According to vdW-DF-cx, Rh₅Mg (R32) has a cell volume per atom of 14 A^3/atom.

At the EAM (force field) level, D019 Co₃W (P6₃/mmc) (-3% uniaxial strain along [0001]) shows a total energy per atom referenced to zero strain of 10.65 meV per atom and a uniaxial stress (+ tensile, − compressive) of -9.426 GPa.

According to MGGAC, Sc₂SnTe₄ (R3̄m) has an average electron effective mass of 1.04 m0.

According to DFT-PBEsol, SnAu₅ (R32) (at 15 GPa) has a cell volume per atom of 16 A^3/atom. Experimentally, SnAu5 (R32) at ambient pressure has a volume of 17.88 Å³/atom (diffraction).

At the DFT-PBEsol level, HgAg₂SiSTe₃ (Cm) shows a minimum optical phonon frequency ω_min at the Γ point (imaginary modes negative) of 23.33 cm⁻¹.

According to DFT-r2SCAN, PbSnGe₄S₂Te₄ (Cm) (+3% biaxial strain in the (001) plane, other dimensions held) has a total energy per atom referenced to zero strain of 10.43 meV per atom and a mean biaxial stress (tension positive) of 1.869 GPa.

According to DFT-PBEsol, Ga₄CdZnO₈ (C2/m) (+2.4% shear strain between [001] and [010]) has a minimum optical phonon frequency ω_min at the Γ point (imaginary modes negative) of 72.75 cm⁻¹.

According to DFT (LDA), CdGe₂O₂Br₂ (C2/m) has an average electron effective mass of 0.40 m0.